Task: estimate the MACE-MPA-0 (machine-learned potential) result for La2Sb [P4/nmm].
Answer: cell volume per atom 33.0 Å^3/atom
Experiment gives La2Sb (I4/mmm) a volume of 32.32 Å³/atom (diffraction).

Q: What does r²SCAN give for InAlO₃ [Pnma]?
A: The cell volume per atom is 9.8 Å^3/atom.

Q: What does HSE give for Ta2NbWIr [Fmm2]?
A: The cell volume per atom is 16.7 Å^3/atom.

Q: What does GGA-PBEsol give for SnGeTe3S [P1]?
A: The cell volume per atom is 31.6 Å^3/atom.